We ran rVV10 on HfSn2S2Se4 [No. 156] and found that its shear modulus (Hill average) is 19.42 GPa, its Young's modulus (Hill average) is 49.19 GPa, its elastic constant C11 is 106.9 GPa, its elastic constant C12 is 27.91 GPa and its elastic constant C13 is 14.87 GPa. When Na2PbBr4 [No. 65] is calculated with r²SCAN, the lowest optical phonon at the zone centre (negative if imaginary) is 38.41 cm⁻¹, the mean electronic relative permittivity is 3.347 and the long-wavelength refractive index (mean over directions) is 1.829. When RhSn2 [No. 140] ((110) biaxial strain, ε = +3%) is calculated with MACE-MPA-0 (machine-learned potential), the volume is 20.9 Å³ per atom. When unstrained RhSn2 (I4/mcm) is measured, the volume is 19.25 Å³/atom (diffraction). We ran GGA-PBEsol on Ti2WNi [No. 225] and found that its volume is 14.2 Å³ per atom. We ran MACE-MPA-0 (machine-learned potential) on Zr4PdAg3 [No. 123] (remark: without LO-TO splitting) and found that its highest zone-center phonon frequency is 166 cm⁻¹. When rocksalt barium telluride is calculated with PET-MAD-S 1.6 (machine-learned potential), the volume is 43.7 Å³ per atom. As measured, it has a volume of 42.62 Å³/atom (diffraction). We ran LDA on Cu2SiSeTe2 [Cmc21] (remark: doubtful: the gap is so narrow that the bands may be inverted) and found that its hole mass (harmonic mean over directions) is 0.483 m_e. We ran AM05+U+SOC on Rb2MnCl4Br2 [No. 139] (same cell size and shape as K2MnCl4Br2) and found that its net magnetic moment is 0.34 μB per atom. We ran PBEsol+SOC on CuSiO3 [Pmma] (remark: not the ground state) and found that its net magnetic moment is 0.20 μB per atom. When TiAuNiAl [F-43m] is calculated with BEEF-vdW, the bulk modulus is 144 GPa. When pyrophyllite dehydroxylate (Al2Si4O11) ([010] axis strained uniaxially by -0.75%) is calculated with LDA, the theoretical smallest direct gap is 4.244 eV. When ZrRhAuZn [I-4m2] is calculated with HSE (remark: doubtful: it includes the strain energy of another functional's geometry), the formation energy is -0.67 eV per atom. When cadmium cyanamide (CdCN2) [No. 166] ([11-20] axis strained uniaxially by -0.75%) is calculated with BLYP, the energy relative to the unstrained cell is 0.174 meV/atom and the uniaxial stress, positive in tension is -0.546 GPa. We ran r²SCAN on ZnCdSn2P2As2 [No. 5] ([001] axis strained uniaxially by +2%) and found that its energy relative to the unstrained cell is 1.824 meV/atom and its uniaxial stress, positive in tension is 1.183 GPa. We ran PBEsol+D3(BJ) on Ga3AlP2Sb2 [P3m1] (on the lattice of Ga3AlP2As2) and found that its density of states within about 0.2 eV of the Fermi level is 0.049 states/eV per atom. We ran HSE on Zr6SnSi [Pm-3] and found that its formation energy is -0.34 eV per atom.